DFT results

crystal  space group  case  theory  remark  result  lab value
Ag3AuAl4  I4mm, No. 107  -  PET-OMAD-S (machine-learned potential)  doubtful: the cell and its end members may not have kept one structure  enthalpy of mixing ΔH_mix from the P4/nmm end members AuAl and AgAl 2.229 meV atom⁻¹  -
PdPt2Sb2  R-3m  -1% uniaxial strain along [1-100]  PBEsol  -  density of states N(E) averaged over approximately E_F ± 0.2 eV 0.365 states/eV per atom; strain-induced change in total energy 0.344 meV atom⁻¹; σ (uniaxial, tension positive) -0.579 GPa  -
PdCoO2 delafossite  -  +1.5% uniaxial strain along [0001]  r2SCAN  -  strain averaged over the two transverse directions -0.411 %  -
Nb3V2Cr  Cmmm, No. 65  -  HSEsol  -  atomic volume 14.9 Å³/atom  -
HfTiSe2Te2  P3m1  -  r2SCAN+rVV10  without LO-TO splitting  maximum zone-center phonon frequency (no LO-TO splitting) 283 cm⁻¹  -
CaMgZn2Al  I-4m2, No. 119  +0.75% biaxial strain in the (001) plane  HSE06  -  softest optical mode frequency at q = 0 (negative if unstable) 102.1 cm⁻¹  -
ordered In0.5Ga0.5P  P3m1, No. 156  -  r2SCAN  -  computed minimum direct band gap 1.032 eV  In0.5Ga0.5P (alloy, F-43m): band gap 1.9 eV (295 K)
Ta6ZnGa2Al3  C2, No. 5  -  SevenNet-0 (machine-learned potential)  -  atomic volume 16.6 Å³/atom  -